When HfTaCo intermetallic (No. 216) is calculated with r2SCAN, the net spin moment is 0.00 μB/atom.
When the iron boride Fe₄B (No. 127) (j: 0.4, double counting: fixed, kelvin: 600) is calculated with PBEsol+DMFT at 600 K with J = 0.4 eV and a fixed double counting, paramagnetic, the DMFT gap in the paramagnetic phase is 0.0 eV, the maximum persistent local moment μ_loc (one Cartesian component, paramagnetic DMFT) is 1.4 μB and the largest unscreened (instantaneous) local moment along one axis within DMFT is 2.03 μB.
When the thallium mercury indium telluride TlHgInTe₄ (No. 82) is calculated with HSE06, the calculated Eg is 0.73 eV.
We ran r2SCANh on the thulium copper sulfide TmCuS₂ (No. 62) and found that its V/N is 20.0 Å³/atom. In the lab, it shows a volume of 20.40 Å³/atom (diffraction).
When (CH₅N)(C₂N₂S₃) (No. 1) is calculated with r2SCAN+D4, the density is 1.42 g/cc and the signed distance to the hull of all other phases (positive above) is 322 meV per atom.
We ran r2SCAN+U on the nickel iron fluoride NiFeF₆ (No. 15) and found that its net spin moment is 0.00 μB/atom.
We ran an optimally tuned hybrid (PBE-based, with a spin-orbit correction) on the barium copper scandium selenide BaCuScSe₃ (No. 11) and found that its calculated optimally tuned hybrid-functional separation between the lowest direct gap and the fundamental gap is 0.01 eV.
We ran r2SCAN on YMn₄Ni₈ intermetallic (No. 191) and found that its V/N is 12.9 Å³/atom.
When the lithium calcium iron arsenide LiCaFe₄As₄ (No. 123) is calculated with r2SCAN, the max. atomic moment is 2.80 μB, the magnetization is 0.00 T, the Fermi-level spin polarization magnitude is 0.0 % and the energy by which FM order is favored over the best competing order is -26.8 meV per magnetic atom.
We ran r2SCAN on ThMnCo₄ intermetallic (No. 194) and found that its V/N is 14.7 Å³/atom.
When Sc₂Fe intermetallic (No. 139) is calculated with r2SCAN, the density is 4.34 g/cc, the signed distance to the hull of all other phases (positive above) is 110 meV per atom, the cohesive energy is 4.21 eV atom⁻¹ and the N(EF) is 0.29 per eV per atom.
We ran r2SCAN on BGe₂Os₃Zr₃ (No. 189) and found that its E_f is -0.73 eV atom⁻¹.